Crystal, Symmetry, Case, Theory, Calculated Eg [eV], measured
Ru5PdSi4, P4/mmm, on the lattice of Ru5GeSi4, HISS, 0.0, -
B20 RuSi, -, -, r2SCAN, 0.3, band gap = 0.26 eV (electrical transport)
MgTi2Zn, No. 99, -, vdW-DF2, 0.0, -
SrPbWMoO8, No. 82, -, DD-RSH-CAM+SOC, 5.4, -